Simulation summary

Au2InBi3 [Amm2] / GGA-PBEsol / volume 25.4 Å³/atom
triclinic C4H10N4O2 [P-1], at 2 gigapascals / HSE06+D3 / volume 7.5 Å³/atom [lab value: C4H10N4O2 (P-1) at ambient pressure: volume = 8.77 Å³/atom (295 K, diffraction)]
rhombohedral MgNiSn2O6 [R3], magnetic ordering: ferromagnetic / PBEsol+U / volume 11.2 Å³/atom
tetragonal Rb2HCl [P4/mmm] / OFR2 / hole mass (harmonic mean over directions) 1.621 m_e
monoclinic Fe3Co4Pd [Pm] / EAM (force field) / lowest optical phonon at the zone centre (negative if imaginary) 77.24 cm⁻¹
rhombohedral V3Mn3Sb2 [R32] / PBEsol+DMFT / largest lasting moment of a d shell in the paramagnet 0.709 μB / largest instantaneous moment of a d shell 2.150 μB / mass enhancement of the quasiparticles 1.653
C10HgMn2O10 [P-1], +3% biaxial strain in the (010) plane / HSE / computed band gap 3.71 eV
cubic TaSTe [F-43m] / LAK / computed band gap 0.00 eV
monoclinic K2Au2ZrTe4 [P2], C222 site ordering, fraction of unlike pairs = 50% / WC (remark: doubtful: it includes the strain energy of another functional's geometry) / energy relative to the C222 order with 100% unlike pairs 88.49 meV/atom
trigonal Ga4AlBP6 [P3m1] / LDA / formation energy -0.29 eV/atom
monoclinic BaMnSb2O8 [C2/m], spin-parallel state / GGA-PBEsol / volume 14.9 Å³/atom
orthorhombic WNiGa [Cmmm] / SevenNet-l3i5 (machine-learned potential) (remark: doubtful: it relaxed to a cell whose proportions differ from the given one's by over 8%) / formation energy -0.02 eV/atom
cubic Cs2LiNF6 [Fm-3m], at 9 gigapascals / HSE / computed smallest direct gap 4.399 eV / hole mass (harmonic mean over directions) 3.006 m_e
tetragonal Nd2BiO2 [I4/mmm] / MACE-MPA-0 (machine-learned potential) / formation energy -2.69 eV/atom
Pd4In3 [R-3] / GGA-PBEsol / formation energy -0.53 eV/atom
rhombohedral ZrAlFe3Co [R3m] / GGA-PBEsol (remark: not the ground state) / density 7.570 g/cm³ / mean distance to the nearest neighbour 2.481 Å / lattice constant a 4.688 Å / lattice constant c 11.92 Å / mean distance from the Al site to its 16 nearest neighbours 2.813 Å